Calculated properties

Crystal; Symmetry; Case; Functional; Remark; Computed E_gap [eV]; lab value
tellurium-I; -; +0.75% biaxial strain in the (10-10) plane; GW (G₀W₀@PBE); -; 0.42; unstrained Te (P3121): band gap 0.33 eV
ordered CoGa₀.₅Al₀.₅; #123; +3% uniaxial strain along [110]; WC; -; 0.00; -
K₂TlScBr₆; #225; at 2 GPa; hybrid DFT (HSE06); -; 3.42; -
tripotassium antimonide; #194; -; PBE0@PBE; -; 1.63; band gap 1.1 eV (α)
Cs3La3Si2Br4; Cc; -; HSE06@PBE; -; 1.20; -
Y₄Sc₃InN₈; #10; -; DFT-LDA; -; 0.32; -
ZrPtS2Se2; C2/m; -1% biaxial strain in the (100) plane; PBE+D3(BJ); -; 0.00; -
anti-CdI2-type ditantalum carbide; -; +2% biaxial strain in the (0001) plane; DFT (PBEsol); -; 0.00; unstrained Ta2C (P-3m1): band gap 0 eV (a metal, no gap)
ordered In₀.₇₅Ga₀.₂₅P; #215; -; PBE+D3; -; 0.58; In0.75Ga0.25P (P63mc): band gap 1.6 eV (nanostructure, 10 K, photoluminescence assigned to band-to-band emission)
Lu₄C₂TeSe; #160; -; DFT (PBEsol); -; 0.00; -
BaCaZr₂O₆; #123; -; r2SCAN0; -; 5.93; -
IrPt₃Si₄; #6; -; WC; -; 0.00; -
ordered Mg₀.₂₅Zn₀.₇₅O; #156; -1% uniaxial strain along [0001]; PBE+D4; -; 1.14; Mg0.25Zn0.75O (alloy, wurtzite, P63mc): band gap 3.8 eV (film, 300 K, optical absorption)
rock-salt muriate of potash; #225; -; GW (G₀W₀@LDA); -; 7.98; band gap 8.7 eV
CuAu-ordered In₀.₅Ga₀.₅Sb; -; -; r2SCAN+D3(BJ); doubtful: the gap is so narrow that the bands may be crossed or inverted; 0.11; In0.5Ga0.5Sb (alloy, F-43m): band gap 0.43 eV
tetragonal PbTiO3; P4mm; -0.75% uniaxial strain along [110]; PBEsol0; -; 3.91; -
stannite copper cadmium germanium selenide; #121; -1.2% biaxial strain in the (001) plane; PBEsol0; -; 1.17; unstrained Cu2CdGeSe4 (α, stannite type, I-42m): band gap 1.29 eV
PbSiGe₂; #156; +1.6% biaxial strain in the (0001) plane; DFT (PBEsol); -; 0.00; -
hafnium(IV) silicate; #216; -; GW (G₀W₀@PBE); -; 7.00; HfSiO4 (amorphous): band gap 6.0 eV
Co₃GeSnS₂; #166; spins ferromagnetic; hybrid DFT (HSE06); -; 0.00; -
CuInSSe; #25; -2.25% uniaxial strain along [100], other dimensions held; HSEsol; -; 0.89; unstrained CuInSSe (alloy, I-42d): band gap 1.2 eV
Cd₃HgSe₂Te₂; #25; -3% biaxial strain in the (001) plane, other dimensions held; B3PW91; -; 1.41; -
ScGe₂SbSe₅; #156; -; r2SCAN0; -; 1.64; -
ZrO2; Pca21; +1% biaxial strain in the (001) plane; HSE06@PBE; -; 5.89; unstrained ZrO2 (phase not stated): band gap 5.8 eV (indirect)
MgZn₂O₃; #119; +2.4% biaxial strain in the (001) plane, other dimensions held; hybrid DFT (HSE06); -; 3.03; MgZn2O3 (alloy, P63mc): band gap 3.99 eV (film, optical transmission)
Al₃Nb₃N₈; #174; at 15 GPa; HSE06@PBE; -; 1.95; -
lead(II) zirconate; #38; -1.6% biaxial strain in the (001) plane; HSE06@PBE; -; 3.66; -
Mo₂SSe₂Te; #156; P3m1 order with 27% unlike pairs; DFT (PBE); doubtful: the gap is so narrow that the bands may be crossed or inverted; 0.11; -
anatase titanium(IV) oxide; #141; -; r2SCAN0; -; 4.78; band gap 3.2 eV (anatase)
TlInS2-II; R-3m; +2.25% shear strain between [0001] and [11-20]; HSE06@PBE; -; 0.97; unstrained TlInS2 (C2/c): band gap 2.2 eV (indirect)
Fe2CoMnNi4; Pmmm; -; PW91; -; 0.00; -
Sc3GaO6; R3; -; DFT (PBEsol); -; 4.35; -